First-principles data

ScCu2InO4 in C2/m by GLLB-SC -> calculated E_g (direct) 2.921 eV
tin carbide (SnC) in P63mc, ε_biax = +1% in the (0001) plane by HSE06@PBE -> calculated E_g (direct) 1.490 eV
CaF2 in Fm-3m by DFT-r2SCAN -> calculated E_g (direct) 8.044 eV [lab value: smallest direct gap = 12.1 eV (far-UV reflectance)]
InAlP2 in R3m, at 8 GPa by GW (G0W0 from PBE) -> calculated E_g (direct) 2.931 eV [lab value: In0.5Al0.5P (zincblende random alloy, F-43m): smallest direct gap = 2.6 eV (film, low-temperature optical absorption)]